Simulation summary

TaNi<sub>15</sub>Cu<sub>4</sub> (P4/mmm) by r2SCAN → total magnetic moment per atom 0.32 μB/atom
V<sub>2</sub>MnRh<sub>9</sub> (P4/mmm) by r2SCAN → total magnetic moment per atom 0.00 μB/atom
Hf2Co2Al (Immm) by r2SCAN → total magnetic moment per atom 0.00 μB/atom
Pd2CrSe6 (C2/m) by r2SCAN+rVV10 → total magnetic moment per atom 0.31 μB/atom
Bi<sub>2</sub>MgMnO<sub>6</sub> (R3) by r2SCAN+U → total magnetic moment per atom 0.00 μB/atom
NiAs-type chromium monotelluride by r2SCAN → total magnetic moment per atom 2.00 μB/atom [experiment: saturation moment per atom = 1.065 μB (10 K, magnetisation against field)]
WMoFeB2 (Imm2) by r2SCAN → total magnetic moment per atom 0.00 μB/atom
Rb<sub>2</sub>PuSnTe<sub>4</sub> (P2/m) by r2SCAN+rVV10 → total magnetic moment per atom 0.58 μB/atom
Cs<sub>2</sub>NaFeH<sub>6</sub> (P-3m1) by r2SCAN → total magnetic moment per atom 0.00 μB/atom
Cr<sub>4</sub>GaAl (Cmmm) by r2SCAN → total magnetic moment per atom 0.00 μB/atom
SrFe<sub>4</sub>P<sub>12</sub> skutterudite by r2SCAN → total magnetic moment per atom 0.09 μB/atom
Li<sub>2</sub>CdNpF<sub>8</sub> (I-4) by r2SCAN → total magnetic moment per atom 0.25 μB/atom
Yb<sub>4</sub>Bi<sub>3</sub>O<sub>12</sub> (P1) by r2SCAN → total magnetic moment per atom 0.00 μB/atom
CrNiIr<sub>2</sub> (P4/mmm) by r2SCAN → total magnetic moment per atom 0.39 μB/atom
Mg<sub>14</sub>NiCoO<sub>16</sub> (Pmmm) by r2SCAN+U → total magnetic moment per atom 0.00 μB/atom
NiCoP<sub>2</sub>S<sub>6</sub> (C2) by r2SCAN+rVV10 → total magnetic moment per atom 0.00 μB/atom